Relaxed structures from a DFT study of Sr on Mo's site in MoSe2 (P63/mmc)

They can include metastable forms and reference structures, such as a clean host or a free molecule. Learned potentials proposed many of the starting structures, and made any amorphous part.

A periodic cell (Mo17Se36Sr, charge -2, atomic moments summing to 1.7 μB), relaxed in r2SCAN+rVV10 with forces of up to 0.13 eV/Å left:
54
Lattice="9.916 0 0 4.958 8.5875 0 0 0 13.0926" pbc="T T T"
Se 1.885 0.817 1.491
Se 8.059 0.838 1.498
Se 9.914 4.097 1.494
Se 4.973 0.931 1.555
Se 6.632 3.808 1.646
Se 4.959 6.698 1.644
Se 8.293 6.701 1.575
Se 11.554 6.712 1.56
Se 3.259 3.792 1.659
Mo 3.409 1.815 3.271
Mo 6.518 1.851 3.27
Sr 9.931 1.92 3.267
Mo 4.947 4.763 3.27
Mo 8.258 4.887 3.272
Mo 11.542 4.909 3.27
Mo 6.7 7.57 3.268
Mo 9.925 7.643 3.271
Mo 13.133 7.581 3.271
Se 3.259 3.792 4.882
Se 6.632 3.808 4.893
Se 4.96 6.698 4.897
Se 1.885 0.818 5.045
Se 8.062 0.838 5.04
Se 4.974 0.929 4.985
Se 9.913 4.093 5.048
Se 8.292 6.702 4.965
Se 11.555 6.71 4.981
Se 4.956 4.771 8.149
Se 3.306 1.909 8.156
Se 6.61 1.908 8.155
Se 9.916 1.908 8.154
Se 8.259 4.77 8.155
Se 11.569 4.771 8.153
Se 6.607 7.632 8.156
Se 9.914 7.634 8.157
Se 13.221 7.635 8.152
Mo 1.658 0.957 9.816
Mo 4.962 0.96 9.817
Mo 8.268 0.958 9.816
Mo 3.312 3.821 9.816
Mo 6.61 3.821 9.816
Mo 9.92 3.823 9.816
Mo 4.96 6.679 9.815
Mo 8.264 6.681 9.816
Mo 11.574 6.682 9.815
Se 3.305 1.908 11.479
Se 6.612 1.907 11.48
Se 9.916 1.909 11.478
Se 4.957 4.769 11.482
Se 8.26 4.769 11.475
Se 11.57 4.771 11.476
Se 6.607 7.631 11.477
Se 9.916 7.63 11.475
Se 13.221 7.633 11.476

A periodic cell (Mo17Se36Sr), relaxed in r2SCAN+rVV10:
54
Lattice="9.916 0 0 4.958 8.5875 0 0 0 13.0926" pbc="T T T"
Se 1.969 0.743 1.475
Se 7.991 0.793 1.486
Se 9.897 4.208 1.479
Se 4.965 0.93 1.591
Se 8.313 6.709 1.598
Se 11.547 6.705 1.593
Se 3.207 3.761 1.705
Se 6.616 3.804 1.67
Se 4.947 6.676 1.666
Sr 9.959 1.939 3.049
Mo 3.427 1.795 3.334
Mo 6.516 1.845 3.303
Mo 4.925 4.744 3.306
Mo 8.239 4.908 3.28
Mo 11.535 4.936 3.332
Mo 6.709 7.543 3.272
Mo 9.933 7.647 3.313
Mo 13.128 7.578 3.299
Se 3.24 3.781 4.941
Se 6.632 3.809 4.922
Se 4.962 6.692 4.92
Se 1.829 0.838 4.99
Se 4.993 0.93 5.041
Se 8.146 0.883 4.971
Se 9.906 4.035 5
Se 8.288 6.698 5.016
Se 11.565 6.725 5.035
Se 4.955 4.769 8.149
Se 3.303 1.905 8.156
Se 6.612 1.907 8.157
Se 9.916 1.908 8.158
Se 8.261 4.768 8.158
Se 11.566 4.77 8.155
Se 6.608 7.634 8.16
Se 9.916 7.635 8.16
Se 13.221 7.636 8.156
Mo 1.655 0.957 9.819
Mo 4.962 0.959 9.812
Mo 8.268 0.958 9.817
Mo 3.31 3.82 9.808
Mo 6.608 3.82 9.811
Mo 9.918 3.821 9.815
Mo 4.959 6.677 9.809
Mo 8.264 6.681 9.812
Mo 11.573 6.681 9.812
Se 3.308 1.912 11.467
Se 6.608 1.911 11.47
Se 9.915 1.91 11.479
Se 4.955 4.768 11.473
Se 8.255 4.771 11.466
Se 11.574 4.772 11.466
Se 6.606 7.625 11.468
Se 9.917 7.632 11.468
Se 13.223 7.628 11.468

A periodic cell (Mo17Se36Sr, charge -1, atomic moments summing to 0.9 μB), relaxed in r2SCAN+rVV10 with forces of up to 0.19 eV/Å left:
54
Lattice="9.916 0 0 4.958 8.5875 0 0 0 13.0926" pbc="T T T"
Se 1.882 0.805 1.503
Se 8.039 0.824 1.506
Se 9.903 4.095 1.512
Se 4.956 0.936 1.585
Se 4.958 6.704 1.647
Se 8.297 6.699 1.562
Se 11.549 6.691 1.585
Se 3.278 3.802 1.658
Se 6.638 3.802 1.652
Sr 9.92 1.909 3.248
Mo 3.385 1.834 3.278
Mo 6.523 1.851 3.28
Mo 4.965 4.773 3.278
Mo 8.255 4.915 3.28
Mo 11.545 4.881 3.279
Mo 6.723 7.552 3.273
Mo 9.909 7.631 3.279
Mo 13.135 7.579 3.277
Se 3.28 3.801 4.899
Se 6.637 3.801 4.906
Se 4.96 6.706 4.907
Se 1.866 0.815 5.03
Se 8.059 0.835 5.03
Se 4.955 0.935 4.974
Se 9.902 4.072 5.032
Se 8.293 6.7 4.996
Se 11.551 6.689 4.974
Se 3.306 1.91 8.162
Se 6.609 1.909 8.162
Se 9.917 1.908 8.158
Se 4.957 4.771 8.155
Se 8.26 4.771 8.161
Se 11.57 4.771 8.16
Se 6.608 7.632 8.164
Se 9.917 7.636 8.162
Se 13.221 7.633 8.161
Mo 1.656 0.957 9.821
Mo 4.961 0.96 9.819
Mo 8.267 0.958 9.819
Mo 3.311 3.821 9.818
Mo 6.61 3.821 9.819
Mo 9.919 3.821 9.818
Mo 4.96 6.678 9.818
Mo 8.265 6.682 9.819
Mo 11.574 6.681 9.819
Se 3.306 1.91 11.478
Se 6.61 1.909 11.477
Se 9.916 1.91 11.481
Se 4.957 4.77 11.482
Se 8.26 4.77 11.473
Se 11.572 4.771 11.475
Se 6.608 7.63 11.476
Se 9.918 7.633 11.476
Se 13.222 7.631 11.476

A periodic cell (Mo17Se36Sr, charge -1, atomic moments summing to 2.6 μB), relaxed in r2SCAN+rVV10 with forces of up to 0.11 eV/Å left:
54
Lattice="9.916 0 0 4.958 8.5875 0 0 0 13.0926" pbc="T T T"
Se 1.875 0.823 1.495
Se 8.048 0.831 1.488
Se 9.913 4.087 1.499
Se 4.964 0.933 1.572
Se 3.284 3.807 1.643
Se 6.637 3.808 1.643
Se 4.96 6.709 1.645
Se 8.292 6.7 1.572
Se 11.551 6.702 1.571
Mo 3.385 1.843 3.27
Mo 6.524 1.849 3.269
Sr 9.911 1.907 3.268
Mo 4.957 4.77 3.27
Mo 8.272 4.88 3.271
Mo 11.553 4.874 3.271
Mo 6.71 7.586 3.27
Mo 9.919 7.636 3.27
Mo 13.124 7.587 3.271
Se 3.285 3.806 4.897
Se 6.636 3.807 4.897
Se 4.962 6.708 4.896
Se 1.877 0.821 5.042
Se 4.967 0.931 4.968
Se 9.913 4.081 5.043
Se 8.293 6.698 4.969
Se 11.551 6.699 4.97
Se 8.05 0.831 5.051
Se 3.306 1.908 8.157
Se 6.61 1.907 8.157
Se 9.916 1.907 8.156
Se 4.957 4.771 8.153
Se 8.26 4.77 8.156
Se 11.569 4.771 8.155
Se 6.609 7.632 8.158
Se 9.915 7.633 8.159
Se 13.222 7.634 8.155
Mo 1.658 0.958 9.817
Mo 4.963 0.959 9.816
Mo 8.268 0.958 9.816
Mo 3.312 3.822 9.816
Mo 6.612 3.821 9.815
Mo 9.92 3.823 9.815
Mo 4.961 6.68 9.816
Mo 8.265 6.682 9.816
Mo 11.574 6.683 9.815
Se 3.305 1.909 11.476
Se 6.611 1.908 11.476
Se 9.916 1.909 11.476
Se 4.957 4.77 11.478
Se 8.261 4.77 11.473
Se 11.569 4.771 11.474
Se 6.609 7.631 11.475
Se 9.915 7.632 11.473
Se 13.221 7.633 11.474

A periodic cell (Mo17Se36Sr, charge -4), relaxed in r2SCAN+rVV10:
54
Lattice="9.916 0 0 4.958 8.5875 0 0 0 13.0926" pbc="T T T"
Se 1.847 0.83 1.487
Se 8.066 0.829 1.471
Se 9.916 4.028 1.49
Se 4.963 0.925 1.574
Se 6.622 3.796 1.64
Se 4.958 6.685 1.649
Se 8.276 6.675 1.599
Se 11.557 6.683 1.58
Se 3.282 3.79 1.651
Mo 3.383 1.828 3.274
Mo 6.524 1.849 3.269
Sr 9.901 1.878 3.272
Mo 4.956 4.757 3.273
Mo 8.269 4.837 3.27
Mo 11.548 4.855 3.273
Mo 6.684 7.58 3.276
Mo 9.919 7.622 3.273
Mo 13.14 7.566 3.278
Se 3.282 3.79 4.895
Se 6.627 3.795 4.897
Se 4.957 6.681 4.908
Se 8.278 6.672 4.948
Se 4.966 0.924 4.971
Se 11.556 6.678 4.968
Se 1.849 0.828 5.06
Se 8.068 0.827 5.075
Se 9.916 4.023 5.054
Se 4.958 4.759 8.142
Se 3.306 1.895 8.156
Se 6.61 1.894 8.156
Se 9.916 1.896 8.153
Se 8.258 4.755 8.156
Se 11.57 4.756 8.155
Se 6.604 7.614 8.156
Se 9.915 7.62 8.155
Se 13.222 7.622 8.151
Mo 1.657 0.939 9.818
Mo 4.959 0.945 9.821
Mo 8.267 0.944 9.819
Mo 3.315 3.809 9.819
Mo 6.603 3.805 9.819
Mo 9.916 3.809 9.821
Mo 4.956 6.66 9.82
Mo 8.262 6.666 9.82
Mo 11.572 6.667 9.818
Se 3.305 1.895 11.485
Se 6.612 1.894 11.489
Se 9.917 1.894 11.486
Se 4.96 4.757 11.497
Se 8.254 4.755 11.482
Se 11.571 4.757 11.481
Se 6.606 7.616 11.483
Se 9.916 7.618 11.485
Se 13.221 7.619 11.482

A periodic cell (Mo17Se36Sr, charge -3, atomic moments summing to 0.8 μB), relaxed in r2SCAN+rVV10 with forces of up to 0.18 eV/Å left:
54
Lattice="9.916 0 0 4.958 8.5875 0 0 0 13.0926" pbc="T T T"
Se 1.863 0.833 1.492
Se 8.046 0.831 1.485
Se 9.915 4.061 1.499
Se 4.954 0.943 1.579
Se 3.298 3.815 1.647
Se 6.637 3.811 1.642
Se 4.964 6.713 1.646
Se 8.291 6.697 1.58
Se 11.552 6.688 1.578
Mo 3.374 1.861 3.27
Mo 6.524 1.863 3.269
Sr 9.902 1.894 3.27
Mo 4.969 4.781 3.27
Mo 8.276 4.876 3.27
Mo 11.558 4.858 3.27
Mo 6.708 7.59 3.27
Mo 9.914 7.633 3.27
Mo 13.135 7.58 3.271
Se 3.298 3.815 4.893
Se 6.638 3.81 4.894
Se 4.965 6.711 4.898
Se 1.865 0.832 5.047
Se 4.956 0.941 4.961
Se 9.915 4.059 5.043
Se 8.291 6.696 4.96
Se 11.553 6.686 4.962
Se 8.047 0.829 5.055
Se 4.958 4.773 8.145
Se 11.569 4.771 8.149
Se 13.221 7.636 8.149
Se 3.306 1.909 8.152
Se 6.61 1.908 8.152
Se 9.916 1.909 8.152
Se 8.261 4.77 8.151
Se 6.608 7.631 8.152
Se 9.915 7.635 8.152
Mo 1.659 0.956 9.815
Mo 4.962 0.961 9.817
Mo 8.267 0.958 9.816
Mo 3.313 3.822 9.816
Mo 6.61 3.821 9.815
Mo 9.92 3.825 9.816
Mo 4.961 6.679 9.816
Mo 8.264 6.681 9.816
Mo 11.575 6.681 9.814
Se 3.305 1.908 11.483
Se 6.612 1.907 11.483
Se 9.917 1.909 11.479
Se 4.96 4.77 11.487
Se 8.26 4.77 11.479
Se 11.571 4.772 11.479
Se 6.609 7.632 11.48
Se 9.917 7.631 11.479
Se 13.221 7.634 11.479

A periodic cell (Mo37Se76Sr, charge -2, atomic moments summing to 1.7 μB), relaxed in r2SCAN+rVV10:
114
Lattice="-11.5687 -8.5875 0 -13.2214 5.725 0 -6.6107 0 -13.0926" pbc="T T T"
Se -18.195 -4.455 -11.579
Se -29.482 -2.077 -11.583
Se -8.523 0.801 -11.555
Se -24.748 -4.802 -11.486
Se -26.338 -1.971 -11.503
Se -13.278 -1.959 -11.485
Se -10.017 -1.984 -11.489
Se -23.107 -1.924 -11.481
Se -19.863 -1.8 -11.489
Se -16.533 -1.792 -11.503
Se -24.841 0.913 -11.483
Se -14.886 0.948 -11.497
Se -11.672 0.901 -11.488
Se -21.52 0.989 -11.484
Se -18.208 1.007 -11.484
Se -16.455 3.749 -11.495
Se -21.454 -4.801 -11.447
Se -14.964 -4.824 -11.427
Se -19.853 3.859 -11.448
Mo -14.729 -6.806 -9.819
Sr -18.156 -6.67 -9.821
Mo -26.383 -3.863 -9.82
Mo -13.272 -3.86 -9.819
Mo -23.114 -3.835 -9.82
Mo -19.865 -3.666 -9.82
Mo -16.564 -3.63 -9.819
Mo -24.756 -0.989 -9.82
Mo -11.651 -1.007 -9.82
Mo -8.404 -1.037 -9.82
Mo -21.5 -0.899 -9.819
Mo -18.194 -0.878 -9.82
Mo -14.884 -0.93 -9.819
Mo -10.052 1.83 -9.82
Mo -23.21 1.869 -9.82
Mo -19.866 1.941 -9.82
Mo -16.51 1.885 -9.82
Mo -13.264 1.884 -9.82
Mo -18.067 4.665 -9.82
Se -21.453 -4.8 -8.192
Se -14.963 -4.824 -8.211
Se -11.62 -4.812 -8.156
Se -13.278 -1.959 -8.154
Se -10.016 -1.983 -8.151
Se -23.107 -1.924 -8.158
Se -19.863 -1.8 -8.15
Se -11.671 0.902 -8.151
Se -21.519 0.989 -8.155
Se -18.208 1.008 -8.156
Se -13.179 3.786 -8.153
Se -19.852 3.859 -8.192
Se -16.261 -7.802 -8.057
Se -18.194 -4.456 -8.061
Se -26.337 -1.971 -8.136
Se -16.534 -1.792 -8.136
Se -8.522 0.802 -8.085
Se -14.886 0.949 -8.143
Se -16.455 3.75 -8.144
Se -18.178 -6.678 -4.948
Se -14.868 -6.678 -4.933
Se -11.567 -6.678 -4.922
Se -23.137 -3.813 -4.932
Se -19.837 -3.814 -4.937
Se -16.521 -3.814 -4.938
Se -13.22 -3.819 -4.932
Se -9.919 -3.818 -4.93
Se -21.488 -0.954 -4.931
Se -18.179 -0.953 -4.935
Se -14.872 -0.953 -4.932
Se -11.569 -0.954 -4.935
Se -8.262 -0.959 -4.938
Se -4.959 -0.958 -4.935
Se -19.832 1.91 -4.936
Se -16.527 1.909 -4.932
Se -13.223 1.91 -4.934
Se -9.92 1.913 -4.938
Se -14.874 4.774 -4.93
Mo -13.221 -7.633 -3.264
Mo -21.486 -4.769 -3.273
Mo -18.178 -4.768 -3.283
Mo -14.874 -4.769 -3.273
Mo -11.568 -4.769 -3.264
Mo -8.262 -4.769 -3.275
Mo -23.135 -1.908 -3.264
Mo -19.831 -1.907 -3.274
Mo -16.525 -1.908 -3.275
Mo -13.22 -1.908 -3.273
Mo -9.915 -1.907 -3.274
Mo -6.61 -1.909 -3.272
Mo -18.18 0.956 -3.274
Mo -14.873 0.956 -3.272
Mo -11.569 0.956 -3.275
Mo -8.263 0.955 -3.284
Mo -4.957 0.955 -3.281
Mo -16.527 3.817 -3.272
Mo -13.221 3.817 -3.274
Se -14.88 -6.677 -1.612
Se -11.568 -6.678 -1.598
Se -23.138 -3.821 -1.609
Se -19.829 -3.817 -1.616
Se -16.528 -3.817 -1.615
Se -13.226 -3.814 -1.609
Se -9.911 -3.813 -1.61
Se -6.612 -3.817 -1.611
Se -21.479 -0.95 -1.61
Se -18.177 -0.954 -1.615
Se -14.874 -0.953 -1.613
Se -11.568 -0.952 -1.613
Se -4.958 -0.951 -1.613
Se -8.262 -0.95 -1.618
Se -16.527 1.909 -1.613
Se -13.22 1.91 -1.611
Se -9.914 1.907 -1.618
Se -6.612 1.91 -1.624
Se -14.873 4.767 -1.609

A periodic cell (Mo37Se76Sr), relaxed in r2SCAN+rVV10:
114
Lattice="-11.5687 -8.5875 0 -13.2214 5.725 0 -6.6107 0 -13.0926" pbc="T T T"
Se -18.191 -4.332 -11.599
Se -29.373 -2.133 -11.6
Se -8.552 0.787 -11.587
Se -24.73 -4.794 -11.473
Se -21.444 -4.776 -11.457
Se -26.29 -1.968 -11.488
Se -13.266 -1.958 -11.469
Se -10.012 -1.988 -11.475
Se -23.092 -1.906 -11.46
Se -16.509 -1.752 -11.49
Se -19.86 -1.748 -11.481
Se -24.836 0.926 -11.466
Se -11.671 0.908 -11.48
Se -21.512 1.001 -11.472
Se -18.192 1.02 -11.466
Se -14.863 0.953 -11.469
Se -16.409 3.726 -11.48
Se -19.827 3.855 -11.459
Se -14.98 -4.832 -11.402
Sr -18.11 -6.64 -10.01
Mo -14.684 -6.822 -9.798
Mo -26.356 -3.854 -9.799
Mo -13.263 -3.853 -9.797
Mo -23.097 -3.828 -9.806
Mo -19.863 -3.632 -9.833
Mo -16.557 -3.581 -9.797
Mo -24.741 -0.97 -9.794
Mo -11.636 -0.996 -9.805
Mo -8.378 -1.015 -9.829
Mo -21.487 -0.879 -9.795
Mo -18.178 -0.861 -9.798
Mo -14.862 -0.93 -9.792
Mo -10.026 1.839 -9.828
Mo -23.192 1.873 -9.799
Mo -16.496 1.888 -9.792
Mo -13.238 1.901 -9.797
Mo -19.857 1.953 -9.807
Mo -18.046 4.659 -9.833
Se -21.426 -4.787 -8.188
Se -14.967 -4.825 -8.193
Se -8.439 0.852 -8.157
Se -19.828 3.877 -8.187
Se -16.269 -7.774 -8.127
Se -11.609 -4.793 -8.128
Se -18.179 -4.475 -8.127
Se -26.303 -1.968 -8.107
Se -13.253 -1.955 -8.127
Se -9.987 -1.963 -8.144
Se -23.09 -1.915 -8.136
Se -19.848 -1.791 -8.127
Se -16.517 -1.762 -8.101
Se -11.636 0.915 -8.136
Se -21.505 1.006 -8.128
Se -18.203 1.023 -8.131
Se -14.859 0.957 -8.117
Se -16.44 3.762 -8.127
Se -13.155 3.797 -8.127
Se -18.176 -6.677 -4.948
Se -14.865 -6.681 -4.932
Se -11.565 -6.677 -4.915
Se -23.136 -3.811 -4.929
Se -19.834 -3.812 -4.938
Se -16.523 -3.811 -4.939
Se -13.219 -3.818 -4.928
Se -9.92 -3.817 -4.928
Se -21.488 -0.953 -4.928
Se -18.179 -0.951 -4.932
Se -14.87 -0.951 -4.93
Se -11.568 -0.953 -4.933
Se -8.263 -0.956 -4.939
Se -4.956 -0.956 -4.935
Se -19.832 1.911 -4.934
Se -16.526 1.91 -4.93
Se -13.221 1.911 -4.931
Se -9.918 1.91 -4.94
Se -14.872 4.775 -4.925
Mo -13.221 -7.632 -3.26
Mo -21.482 -4.771 -3.276
Mo -18.178 -4.768 -3.284
Mo -14.875 -4.769 -3.275
Mo -11.568 -4.768 -3.26
Mo -8.261 -4.768 -3.274
Mo -23.133 -1.908 -3.26
Mo -19.83 -1.907 -3.274
Mo -16.525 -1.906 -3.275
Mo -13.22 -1.906 -3.272
Mo -9.914 -1.905 -3.274
Mo -6.61 -1.907 -3.275
Mo -18.18 0.956 -3.273
Mo -14.873 0.956 -3.271
Mo -11.568 0.956 -3.275
Mo -8.262 0.956 -3.285
Mo -4.957 0.955 -3.281
Mo -16.527 3.817 -3.271
Mo -13.22 3.817 -3.272
Se -14.882 -6.675 -1.614
Se -11.566 -6.677 -1.595
Se -23.133 -3.825 -1.612
Se -19.828 -3.818 -1.618
Se -16.528 -3.816 -1.617
Se -13.23 -3.812 -1.611
Se -9.908 -3.809 -1.611
Se -6.611 -3.814 -1.612
Se -18.177 -0.953 -1.615
Se -14.874 -0.952 -1.613
Se -11.567 -0.952 -1.614
Se -4.959 -0.95 -1.615
Se -21.474 -0.948 -1.611
Se -8.26 -0.948 -1.619
Se -16.528 1.909 -1.613
Se -13.219 1.909 -1.612
Se -9.911 1.907 -1.62
Se -6.611 1.911 -1.625
Se -14.874 4.765 -1.609

A periodic cell (Mo37Se76Sr, charge -1, atomic moments summing to 0.9 μB), relaxed in r2SCAN+rVV10:
114
Lattice="-11.5687 -8.5875 0 -13.2214 5.725 0 -6.6107 0 -13.0926" pbc="T T T"
Se -18.18 -4.42 -11.571
Se -29.468 -2.068 -11.562
Se -8.535 0.79 -11.561
Se -24.726 -4.789 -11.486
Se -26.32 -1.959 -11.496
Se -13.264 -1.954 -11.485
Se -10.012 -1.987 -11.489
Se -23.088 -1.92 -11.482
Se -19.849 -1.772 -11.497
Se -16.515 -1.781 -11.497
Se -24.824 0.916 -11.483
Se -11.673 0.9 -11.496
Se -21.503 0.999 -11.482
Se -18.191 1.017 -11.485
Se -14.869 0.957 -11.493
Se -16.43 3.754 -11.489
Se -21.417 -4.803 -11.436
Se -14.935 -4.809 -11.435
Se -19.834 3.87 -11.445
Mo -14.719 -6.78 -9.817
Sr -18.175 -6.653 -9.832
Mo -26.361 -3.854 -9.816
Mo -13.251 -3.851 -9.816
Mo -23.091 -3.828 -9.816
Mo -19.829 -3.623 -9.818
Mo -16.527 -3.629 -9.817
Mo -24.732 -0.983 -9.816
Mo -11.639 -1.001 -9.816
Mo -8.401 -1.043 -9.818
Mo -21.488 -0.891 -9.815
Mo -18.183 -0.865 -9.816
Mo -14.864 -0.922 -9.815
Mo -10.059 1.809 -9.817
Mo -23.192 1.871 -9.815
Mo -19.845 1.948 -9.816
Mo -16.499 1.889 -9.815
Mo -13.246 1.898 -9.815
Mo -18.044 4.687 -9.818
Se -21.415 -4.803 -8.198
Se -14.936 -4.81 -8.198
Se -19.834 3.872 -8.189
Se -16.256 -7.787 -8.081
Se -11.603 -4.809 -8.148
Se -18.18 -4.432 -8.072
Se -26.322 -1.958 -8.136
Se -13.264 -1.955 -8.145
Se -10.01 -1.985 -8.143
Se -23.088 -1.92 -8.149
Se -19.848 -1.775 -8.135
Se -16.516 -1.784 -8.135
Se -8.525 0.796 -8.082
Se -11.67 0.901 -8.136
Se -21.502 0.999 -8.149
Se -18.192 1.017 -8.146
Se -14.87 0.957 -8.137
Se -16.432 3.756 -8.143
Se -13.157 3.799 -8.145
Se -18.178 -6.678 -4.947
Se -14.866 -6.678 -4.932
Se -11.566 -6.679 -4.919
Se -23.136 -3.813 -4.929
Se -19.837 -3.813 -4.934
Se -16.521 -3.814 -4.936
Se -13.218 -3.819 -4.929
Se -9.919 -3.819 -4.927
Se -21.488 -0.954 -4.927
Se -18.179 -0.954 -4.932
Se -14.871 -0.953 -4.93
Se -11.568 -0.955 -4.932
Se -8.263 -0.96 -4.936
Se -4.957 -0.959 -4.934
Se -19.832 1.909 -4.933
Se -16.527 1.908 -4.93
Se -13.222 1.91 -4.93
Se -9.92 1.912 -4.936
Se -14.873 4.774 -4.928
Mo -13.221 -7.634 -3.262
Mo -21.485 -4.77 -3.271
Mo -18.178 -4.769 -3.282
Mo -14.874 -4.77 -3.272
Mo -11.569 -4.77 -3.261
Mo -8.262 -4.77 -3.271
Mo -23.135 -1.909 -3.26
Mo -19.831 -1.908 -3.271
Mo -16.525 -1.908 -3.273
Mo -13.221 -1.908 -3.271
Mo -9.915 -1.908 -3.272
Mo -6.61 -1.91 -3.272
Mo -18.18 0.954 -3.272
Mo -14.874 0.955 -3.271
Mo -11.569 0.955 -3.273
Mo -8.263 0.954 -3.283
Mo -4.957 0.954 -3.281
Mo -16.526 3.816 -3.271
Mo -13.22 3.817 -3.271
Se -14.881 -6.678 -1.612
Se -11.568 -6.679 -1.596
Se -23.136 -3.822 -1.607
Se -19.828 -3.818 -1.614
Se -16.528 -3.818 -1.614
Se -13.226 -3.814 -1.608
Se -9.91 -3.813 -1.608
Se -6.611 -3.817 -1.61
Se -21.478 -0.951 -1.607
Se -18.177 -0.954 -1.613
Se -14.874 -0.953 -1.612
Se -11.568 -0.953 -1.612
Se -4.958 -0.951 -1.614
Se -8.261 -0.95 -1.617
Se -16.528 1.908 -1.612
Se -13.221 1.91 -1.61
Se -9.913 1.906 -1.617
Se -6.611 1.91 -1.625
Se -14.874 4.766 -1.609

A periodic cell (Mo37Se76Sr, charge -4), relaxed in r2SCAN+rVV10:
114
Lattice="-11.5687 -8.5875 0 -13.2214 5.725 0 -6.6107 0 -13.0926" pbc="T T T"
Se -18.182 -4.48 -11.59
Se -29.5 -2.051 -11.586
Se -8.516 0.805 -11.59
Se -24.739 -4.792 -11.483
Se -26.352 -1.952 -11.492
Se -10.001 -1.968 -11.493
Se -23.094 -1.918 -11.479
Se -13.266 -1.946 -11.484
Se -19.844 -1.808 -11.492
Se -16.525 -1.819 -11.496
Se -24.822 0.919 -11.48
Se -11.651 0.909 -11.494
Se -21.502 0.996 -11.481
Se -18.189 1.008 -11.483
Se -14.874 0.953 -11.495
Se -16.449 3.769 -11.494
Se -21.434 -4.797 -11.441
Se -14.926 -4.805 -11.439
Se -19.837 3.872 -11.441
Sr -18.185 -6.679 -9.819
Mo -14.743 -6.749 -9.819
Mo -26.379 -3.852 -9.819
Mo -23.099 -3.83 -9.82
Mo -13.252 -3.846 -9.819
Mo -19.843 -3.669 -9.82
Mo -16.52 -3.668 -9.819
Mo -24.745 -0.99 -9.819
Mo -11.634 -0.996 -9.819
Mo -8.392 -1.042 -9.82
Mo -21.481 -0.896 -9.819
Mo -18.182 -0.884 -9.82
Mo -14.882 -0.924 -9.82
Mo -10.05 1.842 -9.82
Mo -23.194 1.884 -9.819
Mo -19.844 1.946 -9.82
Mo -16.496 1.897 -9.82
Mo -13.248 1.886 -9.819
Mo -18.059 4.688 -9.82
Se -21.434 -4.797 -8.199
Se -14.925 -4.805 -8.198
Se -11.6 -4.806 -8.158
Se -23.094 -1.918 -8.159
Se -13.266 -1.945 -8.155
Se -21.501 0.996 -8.158
Se -18.189 1.008 -8.158
Se -13.17 3.796 -8.155
Se -19.837 3.872 -8.199
Se -16.28 -7.778 -8.053
Se -18.181 -4.48 -8.05
Se -26.352 -1.952 -8.146
Se -10.001 -1.968 -8.146
Se -19.843 -1.809 -8.147
Se -16.525 -1.818 -8.143
Se -11.65 0.91 -8.146
Se -14.875 0.953 -8.145
Se -16.45 3.768 -8.145
Se -8.516 0.805 -8.048
Se -18.178 -6.679 -4.95
Se -14.869 -6.678 -4.937
Se -11.567 -6.679 -4.924
Se -23.137 -3.813 -4.933
Se -19.839 -3.815 -4.937
Se -16.523 -3.815 -4.941
Se -13.218 -3.818 -4.934
Se -9.919 -3.819 -4.931
Se -21.487 -0.955 -4.931
Se -18.181 -0.954 -4.935
Se -14.872 -0.954 -4.933
Se -11.568 -0.956 -4.937
Se -8.261 -0.959 -4.939
Se -4.958 -0.957 -4.939
Se -19.832 1.908 -4.938
Se -16.527 1.909 -4.933
Se -13.221 1.91 -4.936
Se -9.917 1.914 -4.94
Se -14.874 4.774 -4.934
Mo -13.222 -7.633 -3.265
Mo -21.487 -4.769 -3.269
Mo -18.177 -4.767 -3.283
Mo -14.874 -4.769 -3.274
Mo -11.568 -4.77 -3.263
Mo -8.261 -4.771 -3.274
Mo -23.135 -1.908 -3.262
Mo -19.833 -1.908 -3.272
Mo -16.526 -1.911 -3.275
Mo -13.22 -1.909 -3.271
Mo -9.914 -1.908 -3.273
Mo -6.608 -1.91 -3.271
Mo -18.18 0.956 -3.272
Mo -14.872 0.957 -3.273
Mo -11.569 0.954 -3.277
Mo -8.262 0.953 -3.284
Mo -4.956 0.954 -3.281
Mo -16.526 3.818 -3.273
Mo -13.22 3.816 -3.274
Se -14.879 -6.677 -1.61
Se -11.569 -6.679 -1.596
Se -23.139 -3.82 -1.604
Se -19.829 -3.818 -1.612
Se -16.528 -3.818 -1.611
Se -13.225 -3.816 -1.606
Se -9.912 -3.814 -1.607
Se -6.611 -3.817 -1.608
Se -21.481 -0.952 -1.605
Se -18.177 -0.955 -1.613
Se -14.875 -0.953 -1.613
Se -11.567 -0.952 -1.611
Se -8.261 -0.951 -1.616
Se -4.957 -0.951 -1.611
Se -16.526 1.909 -1.612
Se -13.219 1.908 -1.609
Se -9.914 1.905 -1.617
Se -6.611 1.91 -1.623
Se -14.873 4.768 -1.608
